When Ca3 Sn1 (space group #176) is calculated with PBEsol+D3(BJ) (remark: doubtful: it includes the strain energy of another functional's geometry), the ΔEf is -0.55 eV per atom.

We ran PBEsol on Ta substituting for V (13-fold site) in V3Pd2 (space group I4/mmm) (1 in 15) and found that its substitution energy is -0.01 eV.

We ran HSE06 on a (11-20) film of KCuTe (about 11 Å thick (on the ordered crystal's own axes), with Cs for the outermost K) and found that its IP is 3.85 eV.

When H1 Lu1 Te1 (space group #187) is calculated with r2SCAN, the bulk modulus is 78 GPa.

We ran PBEsol on a (11-20)-oriented Co1 Cu2 Ni1 surface (space group #166) (3.7 Å thick) and found that its density of states within about 0.2 eV of the Fermi energy is 0.962 states/eV per atom, its spin polarisation in the vicinity of the Fermi level is -61.39 % and its largest atomic spin magnetic moment is 1.887 Bohr magnetons.

When a (100)-oriented Al1 Fe1 Ni4 surface (space group #12) (15.2 Å thick) is calculated with r2SCAN, the magnetic moment per atom is 0.76 μB/atom.

When Hf_Cu (site 1 of 2) in kesterite Cu2ZnSnSe4 (substitution level 1/10) is calculated with HSE06 (remark: doubtful), the theoretical largest Eg near the Fermi energy is 0.456 eV. As measured, undoped Cu2ZnSnSe4 (I-4) has a band gap of 0.98 eV (powder, diffuse reflectance).

When Ge_W in O4 W1 Zn1 (space group #13) (substitution level 1/4) is calculated with r2SCAN, the theoretical largest Eg near the Fermi energy is 2.326 eV and the theoretical highest occupied to lowest unoccupied eigenvalue gap is 0.745 eV.

When a (100)-oriented Ba1 Ge3 Pt1 surface (space group #107) (4.6 Å thick) is calculated with r2SCAN+SOC (remark: doubtful: it includes the strain energy of another functional's geometry), the surface energy per unit area is 0.76 J/m^2.

When Ag2 Mg1 S4 Ti1 (space group #82) is calculated with PBEsol, the c33 is 75.64 GPa, the c44 is 13.90 GPa, the polycrystalline Poisson's ratio ν (Hill average) is 0.415, the longitudinal acoustic velocity (polycrystalline average) is 4.551 km/s, the speed of sound (shear waves, polycrystal) is 1.730 km/s and the θD from the mean sound velocity is 208.6 K.

We ran MACE-MPA-0 (machine-learned potential) on a (11-20)-oriented Hf3 Rh1 S6 surface (space group #148) (12.1 Å thick) and found that its surface energy per unit area is 0.59 J/m^2.

When Mo10 Ta4 Ti1 W1 (space group #65) is calculated with HSE06, the theoretical VBM–CBM gap is 0.00 eV.